formula, symmetry, system, experiment, method, result
LiGaTe2, P-4m2, -, -, PBEsol, cell length a 4.240 angstrom; c-axis length 6.470 angstrom
ordered W0.5Mo0.5InAs, C2/m, -, -, PBEsol, cell length a 9.897 angstrom; lattice constant b 3.330 angstrom; c-axis length 6.774 angstrom; density 10.39 g cm⁻³; average nearest-neighbor distance ⟨d_NN⟩ 2.715 angstrom; β angle of the conventional unit cell 109.4 °
rock-salt ZrN, Fm-3m, -, "a = 4.585 Å (fcc metal lattice, 298 K), density 7.3 g/cm³ (cubic, 293 K)", PBE, cell length a 4.594 angstrom; density 7.208 g cm⁻³; average nearest-neighbor distance ⟨d_NN⟩ 2.297 angstrom; separation of the closest pair of atoms 2.297 angstrom
WTiTe4, P-6m2, "As_{Te} defect (next to 3 W), 1 out of 16", -, rev-vdW-DF2, cell length a 3.616 angstrom; c-axis length 13.68 angstrom; average distance from the dopant site to its 3 nearest neighbors 2.558 angstrom; relative variation of the volume per atom -1.344 %
ordered Sn0.25Ge0.125Si0.625, R3m, "P_{Si} defect (next to 4 Si), 1 out of 20", -, r2SCAN, cell length a 4.076 angstrom; c-axis length 39.68 angstrom; average distance from the dopant site to its 4 nearest neighbors 2.429 angstrom; relative variation of the volume per atom -0.250 %
CdZnSe2, P-4m2, -, -, LDA, cell length a 4.065 angstrom; c-axis length 5.832 angstrom
ordered W0.5Mo0.5O3, P4/nmm, "Nb_{W} defect, 1 out of 4", -, PBEsol, cell length a 5.322 angstrom; c-axis length 7.961 angstrom; average distance from the dopant site to its 5 nearest neighbors 1.925 angstrom; relative variation of the volume per atom 1.041 %
Ru2CoNiAl2, P2/m, -, -, PBE, cell length a 4.092 angstrom; lattice constant b 2.999 angstrom; c-axis length 6.517 angstrom; density 8.173 g cm⁻³; average nearest-neighbor distance ⟨d_NN⟩ 2.498 angstrom; average nearest-neighbor distance around Ni (CN = 8) 2.525 angstrom
η-Hf3N2, R-3m, "Nb substituting for Hf (3-fold site), 1 in 21", -, PBE, cell length a 3.213 angstrom; c-axis length 23.28 angstrom; average distance from the dopant site to its 3 nearest neighbors 2.288 angstrom; relative variation of the volume per atom -0.565 %
ordered Hg0.25Zn0.75S0.5Te0.5, Cm, "Br_{Te} defect (next to 1 Hg and 3 Zn), doped with 25% bromine", -, PBEsol, cell length a 13.94 angstrom; average distance from the dopant site to its 4 nearest neighbors 2.763 angstrom
ordered Cd0.5Hg0.5Se0.25Te0.75, P3m1, "I_{Se} defect, 1 out of 4", -, PBEsol, cell length a 4.584 angstrom; c-axis length 14.81 angstrom; average distance from the dopant site to its 4 nearest neighbors 3.099 angstrom; relative variation of the volume per atom 2.673 %
WVS4, P-6m2, "As substituting for S (next to 3 V), 25% As", -, PBE+D3(BJ), cell length a 3.089 angstrom; c-axis length 12.49 angstrom; average distance from the dopant site to its 3 nearest neighbors 2.650 angstrom; relative variation of the volume per atom 1.655 %
SrPd2As2, I4/mmm, "La_{Sr} defect, 1 out of 5", -, r2SCAN, cell length a 4.382 angstrom; c-axis length 10.34 angstrom; average distance from the dopant site to its 16 nearest neighbors 3.354 angstrom; relative variation of the volume per atom -0.321 %
CdZnSSe, R3m, -, -, PBE, cell length a 4.089 angstrom; c-axis length 20.42 angstrom
Li4Mg2AuGa, R3m, -, -, PBE, cell length a 4.597 angstrom; c-axis length 22.61 angstrom; density 4.131 g cm⁻³; average nearest-neighbor distance ⟨d_NN⟩ 2.800 angstrom; separation of the closest pair of atoms 2.789 angstrom
thortveitite (Sc2Si2O7), C2/m, -, "a = 6.503, b = 8.498, c = 4.682 Å (structure refinement, on the paper's own axes)", PBEsol, cell length a 6.482 angstrom; lattice constant b 8.489 angstrom; c-axis length 4.697 angstrom; β angle of the conventional unit cell 102.7 °
A15 Ta3Sb, -, -, a = 5.259 Å (A15), PBE, cell length a 5.299 angstrom
HgS, P63mc, "F_{S} defect (site 1 of 3), 1 out of 18", -, PBEsol, cell length a 4.187 angstrom; c-axis length 20.33 angstrom; average distance from the dopant site to its 4 nearest neighbors 2.881 angstrom; relative variation of the volume per atom 1.129 %
GaS, -, "Fe substituting for Ga in a sheet, 1 in 18", -, PBE, cell length a 3.651 angstrom; distance between the outermost atomic planes 4.678 angstrom; average distance from the dopant site to its 4 nearest neighbors 2.346 angstrom; per-atom area change ΔA/A_0 0.319 %
ordered Al0.25Ga0.75P, P-43m, "Si_{Al} defect, 1 out of 4", -, PBEsol, cell length a 5.427 angstrom; average distance from the dopant site to its 4 nearest neighbors 2.275 angstrom; relative variation of the volume per atom -1.006 %
HfTa2Nb3N6, Pm, "Zr substituting for Nb (site 1 of 3), 1 in 6", -, r2SCAN, cell length a 3.007 angstrom; lattice constant b 5.565 angstrom; c-axis length 7.950 angstrom; average distance from the dopant site to its 6 nearest neighbors 2.272 angstrom; relative variation of the volume per atom 1.000 %
SrCu2As2, I4/mmm, -, "a = 4.272, c = 10.2 Å (ThCr2Si2-type tetragonal, 300 K, powder XRD)", PBEsol, cell length a 4.142 angstrom; c-axis length 10.78 angstrom
Ta2Nb4AsP5, Cm, -, -, r2SCAN, cell length a 11.96 angstrom; lattice constant b 3.343 angstrom; c-axis length 10.09 angstrom
MoReS2Te2, Imm2, -, -, r2SCAN, cell length a 7.023 angstrom; lattice constant b 7.350 angstrom; c-axis length 10.31 angstrom